Computed values

formula & space group & system & theory & result & measured \\
\hline
Sc₂AlN₃ & Immm, orthorhombic & (001) in-plane biaxial strain of -1.5% & GGA-PBEsol & lowest optical phonon at the zone centre (negative if imaginary) 200.7 cm⁻¹ & - \\
YB₆ (yttrium hexaboride) & Pm-3m, cubic & - & MS2 & volume 9.7 Å³ per atom & - \\
calcite-type sodium nitrate & - & (0001) in-plane biaxial strain of +0.75% & SevenNet-l3i5+D3(BJ) (machine-learned potential) & volume 12.5 Å³ per atom & unstrained NaNO3 (R-3c): volume 12.28 Å³/atom (diffraction) \\
LiBaGaF₆ & P312, trigonal & - & GGA-PBE & lowest optical phonon at the zone centre (negative if imaginary) 67.41 cm⁻¹ & - \\